Computed values

Q: What does r2SCAN give for Ga2N3Y (C2/c)?
A: The hole conductivity effective mass (directional harmonic mean) is 0.483 m_0.

Q: What does vdW-DF-cx+U give for VO2 (Fm-3m)?
A: The bulk modulus K is 260 GPa.
Experiment gives VO2 (monoclinic M1, P21/c) a bulk modulus of 194 GPa (single crystal, 300 K, single-crystal XRD equation of state).

Task: estimate the mBJ result for BaCaHf2O6 (P4/mmm) (on the lattice of BaSrHf2O6) (remark: doubtful).
Answer: hole conductivity effective mass (directional harmonic mean) 1.528 m_0

Task: estimate the PBEsol result for O4Rb2W (Fd-3m).
Answer: me* 0.64 m_0